First-principles data

| Crystal | Space group | Case | experiment | Functional | Result |
|---|---|---|---|---|---|
| trigonal Bi2Mg2Ca | P-3m1 | - | a = 4.73, c = 7.68 Å (Al2CaSi2 type, X-ray diffraction), density = 5.8 g/cm³ (Al2CaSi2 type, direct density measurement) | DFT-r2SCAN | lattice constant a 4.747 Å; lattice constant c 7.704 Å; density 5.595 g/cm³; mean distance to the nearest neighbour 2.996 Å; shortest distance from Bi to its first shell of neighbours 2.915 Å; longest distance from Bi to its first shell of neighbours 3.318 Å |
| B2 IrAl | Pm-3m | - | - | DFT-PBEsol | highest zone-centre vibration of the computed cell 347.1 cm⁻¹; Poisson's ratio (Hill average) 0.302; longitudinal speed of sound in a polycrystal 5.413 km/s; transverse speed of sound in a polycrystal 2.881 km/s; elastic Debye temperature 403.8 K |
| trigonal CaRbSbI6 | P312 | +0.75% biaxial strain in the (0001) plane | - | SG4 | volume 49 Å³/atom |
| tetragonal CuScOS | P4/nmm | - | - | PET-OMat-S (machine-learned potential) | shear modulus (Hill average) 19.86 GPa; Young's modulus (Hill average) 55.77 GPa; elastic constant C11 190.7 GPa; elastic constant C12 71.49 GPa; elastic constant C13 62.27 GPa; elastic constant C33 123.9 GPa |
| YNbO4 | C2/m | - | YNbO4 (monoclinic fergusonite, C2/c): band gap = 4.55 eV (powder, UV-vis diffuse reflectance) | DFT-HSE06 | calculated band gap 4.9 eV |
| rhombohedral Zn2HgPbS4 | R3m | - | - | DFT-r2SCAN | volume 24 Å³/atom |
| NiAs-type magnesium telluride | - | +1.5% biaxial strain in the (11-20) plane | - | DFT-r2SCAN | energy relative to the unstrained cell 3.442 meV/atom; mean in-plane stress, positive in tension 1.375 GPa |
| monoclinic Ba2AgBr5 | C2/c | on the lattice of AgPb2Br5 | - | DFT-r2SCAN | static dielectric constant 8 |
| cubic Al2PtIr | Fm-3m | - | - | DFT (LDA) | density of states within about 0.2 eV of the Fermi level 0.593 states/eV per atom; mean Fermi velocity 5.117 10⁵ m/s |
| hexagonal ZnRbAs | P-6m2 | - | - | DFT-r2SCAN | electron effective mass 0.08 m_e |
| orthorhombic Ni3MnY2Ge4 | C222 | - | - | PET-OMat-S (machine-learned potential) | volume 16 Å³/atom |
| tetragonal V2Ta2Si4SbP3 | I4mm | - | - | LAK | calculated band gap 0.0 eV |